Calculated properties

compound, symmetry, functional, result, measured
Sb2STe2, Cm, rev-vdW-DF2, calculated electronic band gap 0.3 eV, -
Ag9Cr2Ti, P4/mmm, LDA, calculated electronic band gap 0.0 eV, -
Cu3Pd4Ge, I4/mmm, r2SCAN, formation enthalpy -0.3 eV per atom, -
Au6MnTa, C2/m, HSEsol, volume 17 Å³ per atom, -
ordered Mg0.125Zn0.875Te, I-42m, vdW-DF, electron effective mass 0.10 m_0, -
BiAuSr, P63/mmc, PBEsol, GH 25.17 GPa; VRH Young's modulus 64.26 GPa; c11 118.6 GPa; c12 62.26 GPa; c13 19.54 GPa; c33 50.89 GPa, -
Ca2Cu6P5, I4/mmm, r2SCAN, calculated electronic band gap 0.0 eV, "band gap = 0 eV (a metal, no gap)"
Ga2B3N5, Cm, evGW0@PBEsol, calculated electronic band gap 4.2 eV, -